BrHSr (#129); r²SCAN; mean atomic volume 22 Å3/atom; vs measured: volume 21.99 Å³/atom (diffraction)
FeO2Tl (#122); r²SCAN; density ρ 7.40 g/cm³; cohesive energy per atom 4.43 eV atom⁻¹
AgP2RhSe6 (#163); r2SCAN+rVV10; net magnetization 0.0 μB per atom
CCl2O2 (#12); r2SCAN+D4; mean atomic volume 20 Å3/atom